{"formula": "Ag2AuGe (silver gold germanide)", "sg": "Pmmn", "xc": "r²SCAN", "net magnetic moment [μB per atom]": 0.00}
{"formula": "K7Cu5Au24", "sg": "Immm", "xc": "r²SCAN", "density [g/cm³]": 11.70, "energy above competing phases [meV/atom]": 15, "cohesive energy [eV/atom]": 3.21, "states at Fermi level [per eV per atom]": 0.22}
{"formula": "fluorite-type CoSi2", "sg": "Fm-3m", "xc": "r²SCAN", "shear modulus [GPa]": 79.3, "Young's modulus [GPa]": 210, "lab value": "Young's modulus 160 GPa"}
{"formula": "K4TlVMo2O12", "sg": "P-1", "xc": "r²SCAN", "theoretical band gap [eV]": 2.92}
{"formula": "orthorhombic Y2TiO5", "sg": "Pnma", "xc": "r²SCAN", "net magnetic moment [μB per atom]": 0.00}
{"formula": "BaPbAlSbO6", "sg": "F-43m", "xc": "r²SCAN", "bulk modulus [GPa]": 166}
{"formula": "Th2Ni11Zn6", "sg": "R-3m", "xc": "r²SCAN", "density [g/cm³]": 9.73, "energy above competing phases [meV/atom]": 81, "cohesive energy [eV/atom]": 4.06, "states at Fermi level [per eV per atom]": 0.54}
{"formula": "Ge2SiO6", "sg": "Ibam", "xc": "r²SCAN", "formation energy [eV per atom]": -2.14}
{"formula": "Ni9Au2O13 (nickel gold oxide)", "sg": "Cm", "xc": "r²SCAN", "shear modulus [GPa]": 33, "Young's modulus [GPa]": 90}
{"formula": "La3CrRu9Rh2As36", "sg": "P-3", "xc": "r²SCAN", "remark": "the magnetic order is undecided", "net magnetic moment [μB per atom]": 0.06}
{"formula": "Zr3Te8O22", "sg": "P-1", "xc": "r²SCAN", "volume [Å³ per atom]": 16.2}
{"formula": "CsRb3V4F12 (cesium rubidium vanadium fluoride)", "sg": "P6_3/mmc", "xc": "r2SCAN+U, with faces that a learned potential relaxed and DFT didn't", "formation energy of a 5 nm particle, from slabs that a learned potential relaxed and DFT didn't [eV per atom]": -2.951}
{"formula": "TiVSb4", "sg": "P4/mcc", "case": "(110) surface", "xc": "r²SCAN", "work function [eV]": 4.79}
{"formula": "CaSnF6 (calcium tin fluoride)", "sg": "P-31c", "xc": "r²SCAN", "density-of-states mass of the electrons [mₑ]": 0.76, "density-of-states mass of the holes [mₑ]": 34.62, "electrons' least distance to the next band, among the states near their edge [eV]": 0.72, "electron mass in the lightest direction [mₑ]": 0.76, "electron mass in the heaviest direction [mₑ]": 0.79, "distance from the electrons' edge to the other spin's [eV]": 0.00}
{"formula": "LaBiAl2O6 (lanthanum bismuth aluminum oxide)", "sg": "Imm2", "xc": "HSE", "theoretical least direct gap [eV]": 5.01, "density [g/cm³]": 7.56, "energy above competing phases [meV/atom]": 45}
{"formula": "Zn2GaO2(BO3)", "sg": "Pbam", "case": "ion: Mn2+", "xc": "a hybrid's calculation of manganese's light (HSE06 ΔSCF on r2SCAN+U's structure, scaled to measurement)", "energy of Mn²⁺'s emission [eV]": 1.62}
{"formula": "SrHfSiO5", "sg": "C2/c", "xc": "HSE", "static dielectric constant": 20.2}
{"formula": "FeRh2Pd intermetallic", "sg": "P4/mmm", "xc": "r²SCAN", "largest atomic moment [μB]": 3.42, "magnetisation [T]": 0.95, "size of the spin polarisation at Fermi level [%]": 14, "lead of parallel spins over the best other order [meV per magnetic atom]": 73.5}
{"formula": "CsAc3SbAsTe2", "sg": "P2/m", "xc": "r2SCAN+rVV10", "formation energy [eV per atom]": -1.68}
{"formula": "Y6GeV5O24", "sg": "I-4m2", "xc": "r2SCAN+U", "volume [Å³ per atom]": 13.4}
{"formula": "Au5RuSb5BrF36", "sg": "P-1", "xc": "r2SCAN+rVV10", "remark": "the magnetic order is undecided", "net magnetic moment [μB per atom]": 0.06}
{"formula": "CaLaAlGeO6", "sg": "R3", "xc": "r²SCAN", "net magnetic moment [μB per atom]": 0.00}
{"formula": "(111) L12 TaRh3 surface", "sg": "Pm-3m", "xc": "RPBE", "adsorption energy of H by RPBE [eV]": -0.67, "adsorption energy of S by RPBE [eV]": -2.09, "adsorption energy of H less that of S by RPBE [eV]": 1.43}
{"formula": "(10-10) IrPd11Au4Sn10Sb6 surface", "sg": "P-3m1", "xc": "the study of adsorption in HSE06 (starting from r2SCAN's structures)", "remark": "on one of two sides that nearly tie", "adsorption energy of S by HSE06 [eV]": -0.10, "adsorption energy of H less that of S by HSE06 [eV]": -0.21}
{"formula": "(001) orthorhombic triiron boride surface", "xc": "r²SCAN", "work function [eV]": 4.42}
{"formula": "YMg2Au", "sg": "Cmcm", "case": "(130) surface", "xc": "r²SCAN", "surface energy [J/m²]": 1.03}
{"formula": "Ca5ZnO6", "sg": "C2/m", "case": "(10-1) surface", "xc": "r²SCAN", "surface energy [J/m²]": 0.74}
{"formula": "Ti7Pt6Cu3N3 (titanium platinum copper nitride)", "sg": "Pm-3m", "xc": "r²SCAN", "shear modulus [GPa]": 87, "Young's modulus [GPa]": 232}
{"formula": "LiMnPO4", "sg": "Cmcm", "xc": "r2SCAN+U", "bulk modulus [GPa]": 112}
{"formula": "Y2Ge3Te6", "sg": "C2/m", "xc": "r2SCAN+rVV10", "net magnetic moment [μB per atom]": 0.00}
{"formula": "LaTa2Ru3 intermetallic", "sg": "P4/mmm", "xc": "GGA-PBEsol", "bulk modulus [GPa]": 177}
{"formula": "(0001) CsPd14AgBS2 surface", "sg": "P3", "xc": "RPBE", "surface energy [J/m²]": 0.21}